1. kyanite (Al2SiO5) (P-1): r2SCAN meta-GGA max. principal κ_L (300 K, BTE, r2SCAN) 26.72 W/(m K)
2. X2 phase O₅SiY₂: HSE06 hybrid DFT computed E_g^dir 6.58 eV, computed band-gap energy (incl. SOC) 6.58 eV [experiment: optical gap = 6.69 eV (8 K)]
3. hedenbergite (CaFeO₆Si₂): r2SCAN meta-GGA highest magnetic moment on any atom 3.45 Bohr magnetons, ferromagnetic stabilization energy relative to the lowest competing magnetic order -2 meV per magnetic atom
4. magnesium zinc telluride MgZn₃Te₄ (I-42m, #121): a photodiode's simulation (drift-diffusion, with HSE06's gap and AMSET on r2SCAN's bands) (remark: for evenly absorbed light, since the calculation absorbs none) photodiode 3 dB bandwidth 24.65 GHz, saturation photocurrent per unit area 5957.4 A/cm²
5. CTeY₃ (Cmcm, #63): r2SCAN meta-GGA shear modulus G 51 GPa, modulus of elasticity 124 GPa
6. Zn(OH)Cl (P63mc), (10-10) surface: r2SCAN+rVV10 surface energy per unit area 0.37 J/m²
7. Zr3GeSi (Cmmm), (021) surface: r2SCAN meta-GGA E_vac − E_F 4.07 eV
8. Cu2BeSiTe4 (I-4): r2SCAN+rVV10 mean atomic volume 24.8 Å^3/atom
9. indium tin bromide InSn₂Br₅ (I4/mcm, #140): Boltzmann equation in r2SCAN+rVV10 mean relative spectral width of the phonon modes at 300 K from Boltzmann transport theory at the r²SCAN level 51.40 %
10. strontium nickel vanadium oxide SrNi₂V₂O₈ (I4₁cd, #110): r2SCAN+U highest magnetic moment on any atom 1.68 Bohr magnetons, magnetisation μ_0M 0.00 T, ferromagnetic stabilization energy relative to the lowest competing magnetic order -15 meV per magnetic atom
11. CaBe2Ge2-type As₂Ni₂Sm: anisotropic Eliashberg theory in PBEsol critical temperature within the anisotropic Migdal–Eliashberg formalism 0.5 K
12. rocksalt NTi (Fm-3m, #225): phonons alone in r2SCAN, at 300 K electron mean free path at 300 K 3.8 nm, intrinsic (phonon-limited) resistivity ρ at 300 K 16.48 uOhm cm [experiment: resistivity = 25 μΩ cm (rock-salt)]